DFT-HSE06 gives 1:2 ordered perovskite Ta2MgBa3O9 (with r2SCAN cell and atomic positions) a calculated energy gap of 4.9 eV.
revPBE+D3 predicts that Re2P (Pnma) has a bulk modulus of 333 GPa. Measurements on Re2P (Pnma) find a bulk modulus of 304 GPa (powder).
vdW-DF2 predicts that perovskite CoRbF3 has a local spin moment on Co of 2.53 μB. Experimentally, CoRbF3 (phase not stated) has an ordered moment of 3 μB (for Co, 4.2 K).
G0W0@r2SCAN with spin-orbit coupling gives rock-salt MnO (geometry: r2SCAN+U) a calculated energy gap of 2.8 eV. In the lab, MnO (Fm-3m) shows a band gap of 3.6 eV (manganosite).
r2SCAN0 predicts that Ni3TeO6 (R3) (remark: in its own antiferromagnetic order) has a net magnetic moment μ of 0.0 Bohr magnetons per atom.
vdW-DF2, Reuss's bound, as under hydrostatic pressure predicts that α-Bi has a bulk modulus of 18 GPa. Experiment gives it a bulk modulus of 30.973 GPa (298 K, isothermal).
B3LYP gives zinc-blende GaSb a bulk modulus of 44 GPa. Measurements on it find a bulk modulus of 56 GPa (zincblende).
SCAN gives Nb (Im-3m) a net magnetic moment μ of 0.0 Bohr magnetons per atom.
B3LYP predicts that B2 AgSc (Pm-3m) has a length of lattice vector a of 3.463 Å. When it is measured, a = 3.412 Å (experimental lattice constant quoted from earlier work).
HSEsol gives scheelite-type NaIO4 an electronic contribution to the dielectric constant of 2.84.
DFT (LDA) predicts that TaYbBa2O6 (Fm-3m) has a local spin moment on Yb of 0.82 μB.
rev-vdW-DF2 gives farringtonite (Mg3P2O8) a length of lattice vector a of 5.110 Å, a cell parameter along the b axis of 8.265 Å, a unit cell dimension c of 8.887 Å and an angle β between lattice vectors a and c of 121.05 °. Experimentally, it has a = 5.079 Å (298 K, powder XRD, on the paper's own axes).
PBE+D3 predicts that FeSi-type MnSi has a local spin moment on Mn of 0.95 μB. When it is measured, the ordered moment is 0.4 μB (cubic B20, for Mn, 0 K).
SCAN predicts that C54 TiSi2 (Fddd) has a formation energy of -0.5 eV/atom. In the lab, it shows a formation enthalpy of -42.9 kcal/mol (298 K).
RPBE gives tetragonal KO2 (I4/mmm) a calculated energy gap of 0.0 eV.
optB86b-vdW gives Sm2O3 (C2/m) a length of lattice vector a of 14.205 Å, a cell parameter along the b axis of 3.614 Å, a unit cell dimension c of 8.856 Å and an angle β between lattice vectors a and c of 99.84 °. In experiments on it, a = 14.16, b = 3.621, c = 8.84 Å (powder X-ray diffraction, on the paper's own axes).